| Formula | Space group | System | Method | Remark | Result | observed |
|---|---|---|---|---|---|---|
| MnTiF$_6$ | P-1, triclinic | - | DFT (PBEsol) | - | cell length c 5.532 Å; ρ 3.095 g/cm³; nearest-neighbor distance averaged over all atoms 1.900 Å; minimum first-shell distance around Ti 1.875 Å; maximum first-shell Ti–neighbour separation r$_{max}$ 1.876 Å | MnTiF6 (VF3 type, R-3c): density 3.09 g/cm³ (powder, X-ray density) |
| CO$_2$ | P4$_2$/mnm, tetragonal | - | r²SCAN+rVV10 | - | cell length c 4.602 Å; ρ 1.806 g/cm³; nearest-neighbor distance averaged over all atoms 1.161 Å; shortest C nearest-neighbor distance 1.161 Å | CO2 (cubic, Pa-3): density 1.56 g/cm³ (194 K) |
| WMo$_2$O$_8$ | P-3m1, trigonal | +3% (001) biaxial strain | rev-vdW-DF2 | - | cell length c 5.675 Å; ρ 4.971 g/cm³; nearest-neighbor distance averaged over all atoms 1.805 Å; minimum first-shell distance around W 1.959 Å; maximum first-shell W–neighbour separation r$_{max}$ 1.959 Å; ε$_⊥$ (normal to the (001) plane) -7.369 % | - |
| In$_4$N$_2$AsSb | P-4m2, tetragonal | ε_[100] = +0.5%, uniaxial | r2SCAN meta-GGA | - | cell length c 11.64 Å; ρ 6.258 g/cm³; nearest-neighbor distance averaged over all atoms 2.360 Å; minimum first-shell distance around As 2.575 Å; maximum first-shell As–neighbour separation r$_{max}$ 2.576 Å; mean transverse strain ε$_{trans}$ -0.202 % | - |
| HfSiSe | P4/nmm | +1% biaxial strain in the (100) plane | r2SCAN meta-GGA | - | cell length c 8.416 Å; ρ 8.648 g/cm³; nearest-neighbor distance averaged over all atoms 2.686 Å; minimum first-shell distance around Si 2.553 Å; maximum first-shell Si–neighbour separation r$_{max}$ 2.785 Å; ε$_⊥$ (normal to the (100) plane) -0.710 % | unstrained HfSiSe (P4/nmm): a = 3.63, c = 8.32 Å (diffraction); unstrained HfSiSe (tetragonal, P4/nmm): density 8.65 g/cm³ (X-ray density) |
| MoCo$_3$Si$_4$ | R3, rhombohedral | +3% (10-10) biaxial strain | r2SCAN meta-GGA | - | cell length c 8.259 Å; ρ 6.556 g/cm³; nearest-neighbor distance averaged over all atoms 2.313 Å; minimum first-shell distance around Mo 2.395 Å; maximum first-shell Mo–neighbour separation r$_{max}$ 2.895 Å; ε$_⊥$ (normal to the (10-10) plane) -2.319 % | - |
| HfZrB$_4$ | P6/mmm, hexagonal | -1% (10-10) biaxial strain | r2SCAN meta-GGA | - | cell length c 6.963 Å; ρ 8.738 g/cm³; nearest-neighbor distance averaged over all atoms 2.041 Å; minimum first-shell distance around B 1.806 Å; maximum first-shell B–neighbour separation r$_{max}$ 1.827 Å; ε$_⊥$ (normal to the (10-10) plane) 0.310 % | - |
| tetragonal Sc2Hf2CoIrCu2 | P-4m2, No. 115 | (100) biaxial strain, ε = +4.5% | r2SCAN meta-GGA | - | cell length c 6.703 Å; ρ 9.987 g/cm³; nearest-neighbor distance averaged over all atoms 2.720 Å; minimum first-shell distance around Hf 2.684 Å; maximum first-shell Hf–neighbour separation r$_{max}$ 3.477 Å; ε$_⊥$ (normal to the (100) plane) -4.284 % | - |
| FeCo$_2$Ga$_4$ | I4/mmm, tetragonal | +1.2% (001) biaxial strain | DFT (PBEsol) | doubtful | cell length c 5.614 Å | - |
| O1-NiO$_2$ | P-3m1, trigonal | - | r²SCAN+rVV10 | doubtful | cell length c 4.335 Å | - |
| Sc$_5$Co$_4$Ga | P4/mmm, tetragonal | ε_[100] = +1.6%, uniaxial | DFT (PBEsol) | - | cell length c 15.73 Å; ρ 5.732 g/cm³; nearest-neighbor distance averaged over all atoms 2.685 Å; minimum first-shell distance around Sc 2.648 Å; maximum first-shell Sc–neighbour separation r$_{max}$ 3.158 Å; mean transverse strain ε$_{trans}$ -0.529 % | - |
| Ni3Au4 | I4/mmm | +1.2% uniaxial strain along [100] | DFT (PBEsol) | - | cell length c 24.15 Å; ρ 16.14 g/cm³; nearest-neighbor distance averaged over all atoms 2.554 Å; minimum first-shell distance around Au 2.621 Å; maximum first-shell Au–neighbour separation r$_{max}$ 2.917 Å; mean transverse strain ε$_{trans}$ -0.568 % | - |
| Mn$_2$MoN | R3m, rhombohedral | -1% (11-20) biaxial strain | DFT (PBEsol) | - | cell length c 20.34 Å; ρ 8.872 g/cm³; nearest-neighbor distance averaged over all atoms 2.114 Å; minimum first-shell distance around N 1.930 Å; maximum first-shell N–neighbour separation r$_{max}$ 1.973 Å; ε$_⊥$ (normal to the (11-20) plane) 0.920 % | - |
| O | I4/mmm, tetragonal | external pressure of 2 GPa | r²SCAN+D3(BJ) | doubtful | cell length c 7.239 Å; nearest-neighbor distance averaged over all atoms 1.219 Å; minimum first-shell distance around O 1.219 Å; maximum first-shell O–neighbour separation r$_{max}$ 1.219 Å; relative volume change -5.135 % | - |
| MnPtTe | R3m | -1.5% uniaxial strain along [1-100] | r2SCAN meta-GGA | - | cell length c 10.99 Å; ρ 9.995 g/cm³; nearest-neighbor distance averaged over all atoms 2.715 Å; minimum first-shell distance around Pt 2.713 Å; maximum first-shell Pt–neighbour separation r$_{max}$ 2.749 Å | - |
| Mg3Nb6O11 | P-3m1 | -0.75% biaxial strain in the (10-10) plane | HSE06 hybrid DFT | - | cell length c 7.385 Å; ρ 5.783 g/cm³; nearest-neighbor distance averaged over all atoms 2.028 Å; minimum first-shell distance around Mg 1.960 Å; maximum first-shell Mg–neighbour separation r$_{max}$ 2.075 Å; ε$_⊥$ (normal to the (10-10) plane) 0.569 % | unstrained Mg3Nb6O11 (P-3m1): a = 6.042, c = 7.468 Å (diffraction) |
| Ru$_2$Al$_3$ | I4/mmm, tetragonal | ε_[100] = -1.5%, uniaxial | r2SCAN meta-GGA | - | cell length c 14.32 Å; ρ 7.007 g/cm³; nearest-neighbor distance averaged over all atoms 2.532 Å; minimum first-shell distance around Ru 2.505 Å; maximum first-shell Ru–neighbour separation r$_{max}$ 3.089 Å; mean transverse strain ε$_{trans}$ 0.407 % | - |
| TaTi | P4/nmm, tetragonal | +1.5% (100) biaxial strain | r2SCAN meta-GGA | - | cell length c 6.565 Å; ρ 10.62 g/cm³; nearest-neighbor distance averaged over all atoms 2.831 Å; minimum first-shell distance around Ta 2.822 Å; maximum first-shell Ta–neighbour separation r$_{max}$ 3.365 Å; ε$_⊥$ (normal to the (100) plane) -1.846 % | - |
| wurtzite CdS | P63mc | -1% biaxial strain in the (10-10) plane | DFT (PBEsol) | - | cell length c 6.654 Å; ρ 4.876 g/cm³; nearest-neighbor distance averaged over all atoms 2.518 Å; minimum first-shell distance around Cd 2.518 Å; maximum first-shell Cd–neighbour separation r$_{max}$ 2.522 Å; ε$_⊥$ (normal to the (10-10) plane) 1.147 % | unstrained CdS (P63mc): a = 4.137, c = 6.716 Å (300 K), density 4.82 g/cm³ (300 K) |
| C14H10Ga2Cl4O4 | P-1 | - | r²SCAN+D3(BJ) | doubtful: two programs disagree under rVV10 | cell length c 8.442 Å | - |
| LaPtSbO6 | P312 | -0.8% biaxial strain in the (10-10) plane | HSE06 hybrid DFT | - | cell length c 5.159 Å; ρ 7.415 g/cm³; nearest-neighbor distance averaged over all atoms 2.040 Å; minimum first-shell distance around Pt 2.003 Å; maximum first-shell Pt–neighbour separation r$_{max}$ 2.007 Å; ε$_⊥$ (normal to the (10-10) plane) 0.762 % | - |
| CaZn$_2$O$_3$ | I-4m2, tetragonal | - | r2SCAN meta-GGA | doubtful | cell length c 13.74 Å | - |
| N | P4$_2$/mnm, tetragonal | - | HSE06+D3 | - | cell length c 5.305 Å; ρ 1.107 g/cm³; nearest-neighbor distance averaged over all atoms 1.102 Å | N2 (solid): density 1.026 g/cm³ (solid) |
| Cs2SrS2O8 | R-3m | - | HSE06 hybrid DFT | doubtful: two programs disagree under PBEsol | cell length c 23.57 Å | - |
| TaAu$_5$ | P4/mmm, tetragonal | ε_[100] = -0.75%, uniaxial | r2SCAN meta-GGA | - | cell length c 12.16 Å; ρ 18.45 g/cm³; nearest-neighbor distance averaged over all atoms 2.881 Å; minimum first-shell distance around Au 2.854 Å; maximum first-shell Au–neighbour separation r$_{max}$ 2.949 Å; mean transverse strain ε$_{trans}$ 0.297 % | - |
| Ga2Te5 | I4/m | +2% uniaxial strain along [100] | HSE06 hybrid DFT | - | cell length c 6.897 Å; ρ 5.555 g/cm³; nearest-neighbor distance averaged over all atoms 2.699 Å; minimum first-shell distance around Te 2.647 Å; maximum first-shell Te–neighbour separation r$_{max}$ 3.024 Å | unstrained Ga2Te5 (I4/m): a = 7.913, c = 6.848 Å (X-ray diffraction); unstrained Ga2Te5 (tetragonal, I4/m): density 5.85 g/cm³ |
| BaGe$_3$O$_4$ | P-62c, hexagonal | +2.4% (10-10) biaxial strain | r2SCAN meta-GGA | - | cell length c 5.840 Å; ρ 5.012 g/cm³; nearest-neighbor distance averaged over all atoms 2.027 Å; minimum first-shell distance around Ba 2.755 Å; maximum first-shell Ba–neighbour separation r$_{max}$ 2.920 Å; ε$_⊥$ (normal to the (10-10) plane) -2.522 % | - |
| CuZnHgBSe4 | I-4 | +0.5% uniaxial strain along [100] | HSE06 hybrid DFT | - | cell length c 10.53 Å; ρ 6.450 g/cm³; nearest-neighbor distance averaged over all atoms 2.244 Å; minimum first-shell distance around Se 2.074 Å; maximum first-shell Se–neighbour separation r$_{max}$ 2.074 Å | - |
| CsClF$_6$ | R-3m, rhombohedral | - | HSE06 hybrid DFT | doubtful: two programs disagree under PBEsol | cell length c 15.48 Å | - |
| UCaO4 | R-3m | - | r2SCAN meta-GGA | doubtful: two programs disagree under PBEsol | cell length c 17.62 Å | a = 3.878, c = 17.564 Å |
| CaAuSb | P6$_3$mc, hexagonal | +0.8% (10-10) biaxial strain | r2SCAN meta-GGA | - | cell length c 8.163 Å; ρ 7.779 g/cm³; nearest-neighbor distance averaged over all atoms 2.878 Å; minimum first-shell distance around Au 2.714 Å; maximum first-shell Au–neighbour separation r$_{max}$ 3.504 Å; ε$_⊥$ (normal to the (10-10) plane) -0.547 % | - |
| Y$_4$Ir$_3$Au | P4/mmm, tetragonal | ε_[100] = +1%, uniaxial | r2SCAN meta-GGA | - | cell length c 14.31 Å; ρ 11.28 g/cm³; nearest-neighbor distance averaged over all atoms 2.970 Å; minimum first-shell distance around Y 2.939 Å; maximum first-shell Y–neighbour separation r$_{max}$ 3.455 Å; mean transverse strain ε$_{trans}$ -0.379 % | - |